crystal & space group & case & functional & remark & result & measured \\
\hline
orthorhombic CH₄N₂Te & #18 & - & HSE12s+SOC & - & calculated smallest direct gap 2.738 eV & - \\
KNbO3 & Amm2 & +1.5% shear strain between [001] and [100] & WC & doubtful: the cells may differ in a second way, such as a distortion that only some of them made, so their differences needn't come from the stated change & electron effective mass 0.56 electron masses & - \\
rhombohedral Hf₄Mn₂Fe₃Co₃ & #166 & - & HSE06 & doubtful: it includes the strain energy of another functional's geometry & energy relative to the P-1 order 11.95 meV/atom & - \\
PdSe2 & Pa-3 & - & HSE03 & - & calculated band gap 0.0 eV & PdSe2 (Pbca): band gap = 0.4 eV (powder, resistivity) \\
BaLiNiF6 & C2 & - & GGA-PBEsol & - & magnetic moment 0.1 μB per atom & - \\
Pt4In3Al & I4/mmm & - & PET-OMAD-S (machine-learned potential) & - & lowest optical phonon at the zone centre (negative if imaginary) 34.62 cm⁻¹ & - \\
orthorhombic ordered In₀.₈Al₀.₂P₀.₈Sb₀.₂ & #44 & (001) biaxial strain, ε = +1.5% & HSE06 & - & calculated band gap 1.0 eV & - \\
SnSeTe & - & two-dimensional structure & r²SCAN+rVV10 & doubtful & work function 5.6 eV & - \\